Simulation summary

DFT-PBEsol run on NaAgCdGeO₄ in I-4, no. 82 finished: electron effective mass = 0.29 m_0
DFT-r2SCAN run on Ca₂S₅O in C2, no. 5 finished: crystal density = 2.465 g cm⁻³, avg. NN distance r_NN = 2.137 angstrom, length of lattice vector a = 7.508 angstrom, b = 6.611 angstrom, c-axis length = 6.963 angstrom, conventional-cell β = 91.04 degrees
PET-OMat-S (machine-learned potential) run on BaSrTi₂N₄ in I-4, no. 82 finished: mixing energy relative to BaTiN₂ and SrTiN₂ in the I-42d structure = 13.01 meV per atom
M11-L run on AgCuAl₂Te₄ in I-42m, no. 121 finished: theoretical direct gap E_g,dir = 1.420 eV
HSE06+D3 run on Sc₂H₂IBr₃ in P3m1, no. 156 finished: theoretical energy band gap = 3.10 eV
HSE06+D3(BJ) run on ZrOHI in R-3m, no. 166, pressurized to 4 GPa finished: theoretical energy band gap = 3.00 eV
rev-vdW-DF2 run on Ca₄Cu₃AuGa₂ in Cm, no. 8, (001)-plane biaxial strain: +1% finished: mean density of states in a window of roughly ±0.2 eV centred on E_F = 0.528 states/eV per atom
DFT-PBEsol run on Ti4MoIr3 in I4/mmm finished: mean density of states in a window of roughly ±0.2 eV centred on E_F = 0.535 states/eV per atom, Hill-averaged shear modulus G_H = 83.59 GPa, polycrystalline Young's modulus (Hill) = 224.4 GPa, single-crystal elastic constant C11 = 370.3 GPa, single-crystal elastic constant C12 = 163.2 GPa, single-crystal elastic constant C13 = 166.3 GPa
DFT-r2SCAN run on InB₃N₄ in P-4m2, no. 115 finished: electron effective mass = 0.57 m_0
PET-OMat-S (machine-learned potential) run on β-sodium disulfide finished: Tr(κ_L)/3 at 300 K = 1.270 W/m·K, lattice thermal conductivity perpendicular to the c axis at 300 K = 1.437 W/m·K, c-axis phonon thermal conductivity κ_ph at T = 300 K = 0.936 W/m·K, directionally averaged lattice thermal conductivity at 300 K without isotope scattering = 1.270 W/m·K
DFT-HSE06 run on BeAuVO₄ in I-4, no. 82, lattice fixed to that of BeAgVO₄ finished: theoretical energy band gap = 2.37 eV
DFT-r2SCAN run on Li₃SbTe₄ in I-42m, no. 121 finished: theoretical energy band gap = 1.04 eV
DFT-PBEsol run on SnSi₇ in Pmm2, no. 25 finished: lowest zone-centre optic mode frequency (negative when imaginary) = 74.65 cm-1
AM05 run on Sc₂Se₃ (scandium(III) selenide) in Pnma, no. 62 finished: mean atomic volume = 20.5 Å³/atom
DFT-PBEsol run on MgSnO3 in Pnma (remark: without LO-TO splitting) finished: maximum zone-center phonon frequency (no LO-TO splitting) = 691 cm-1
DFT-r2SCAN run on L21 Co₂FeSi, -1.2% uniaxial strain parallel to [001] finished: mean density of states in a window of roughly ±0.2 eV centred on E_F = 0.185 states/eV per atom, average Fermi velocity = 8.687 10⁵ m/s, electron spin polarization in an energy window around E_F = 53.82 %, largest local magnetic moment (spin contribution) = 3.127 Bohr magnetons, total energy per atom referenced to zero strain = 1.123 meV per atom, uniaxial stress (tension positive) = -2.910 GPa; vs experimental value: unstrained Co2FeSi (L2_1 full Heusler, Fm-3m): ordered moment 2.6 μB (for Fe, 300 K, XMCD at L2)